DFT results

- Al3 Ga1 N4 in P-43m: PBEsol computed smallest valence-to-conduction band gap at the same k-point 3.316 eV; vs experiment: Al0.75Ga0.25N (alloy, wurtzite, P63mc): band gap = 5.25 eV (film, 300 K, deep-UV photoluminescence)